Simulation summary

GGA-PBEsol run on SnAuCdLi [F4̄3m], constrained to the LiMgAuSn lattice finished: density of states within about 0.2 eV of the Fermi level = 0.232 states/eV per atom, mean Fermi velocity = 10.49 10⁵ m/s
GGA-PBEsol run on Ni2Cu [I4/mmm] finished: volume = 12.7 Å³ per atom
rev-vdW-DF2 run on ordered W₀.₅Mo₀.₅SeTe [Pm], +2% uniaxial deformation along [100] finished: lattice constant a = 6.200 Å, lattice constant b = 3.385 Å, lattice constant c = 13.49 Å, density = 8.133 g/cm³, mean distance to the nearest neighbour = 2.647 Å, shortest distance from Se to its first shell of neighbours = 2.538 Å
r²SCAN run on BiKO₂ [R3̄m] finished: formation energy = -1.37 eV per atom
r²SCAN run on TiNb [Pm-3m] finished: calculated band gap = 0.00 eV
GGA-PBEsol run on AuAgCo₂ [P6̄m2], +1.5% uniaxial deformation along [11̄00] finished: density of states within about 0.2 eV of the Fermi level = 1.224 states/eV per atom, spin polarisation near the Fermi level = -74.86 %, largest spin moment on one atom = 1.862 μB, energy relative to the unstrained cell = 1.450 meV/atom, uniaxial stress, positive in tension = 2.232 GPa
GLLB-SC run on matlockite-type CaFCl finished: calculated band gap = 9.82 eV
LDA run on BaCaTi2O6 [Fm-3m], on the lattice of BaSrTi2O6 finished: mean distance to the nearest neighbour = 2.116 Å, mean distance from the Ca site to its 12 nearest neighbours = 2.764 Å
GGA-PBEsol run on VNbO4 [Cmmm], +3% uniaxial strain along [010] finished: density of states within about 0.2 eV of the Fermi level = 0.552 states/eV per atom, spin polarisation near the Fermi level = 82.25 %, largest spin moment on one atom = 1.285 μB
PET-OMat-S (machine-learned potential) run on NiFeMn [I4mm], (001) in-plane biaxial strain of +0.75% finished: volume = 11.4 Å³ per atom
r²SCAN run on CdK₄P₂ [R3̄m] finished: volume = 36.1 Å³ per atom
GGA-PBE run on NbWO₄ [P4̄2₁m] finished: volume = 11.7 Å³ per atom
GGA-PBEsol run on Fe₂BiLaO₆ [R32], pressure: 2.5 GPa finished: volume = 11.0 Å³ per atom
GGA-PBEsol run on NaNbO3 [Pm-3m] finished: calculated smallest direct gap = 2.449 eV; vs expt.: NaNbO3 (Pbcm): smallest direct gap = 4.45 eV (295 K, spectroscopic ellipsometry)
AM05 run on B20 cobalt monosilicide finished: lowest optical phonon at the zone centre (negative if imaginary) = 212.0 cm⁻¹
GGA-PBE run on PdAg3Cu2Sn2 [Pm], -0.5% biaxial strain in the (100) plane finished: density of states within about 0.2 eV of the Fermi level = 0.298 states/eV per atom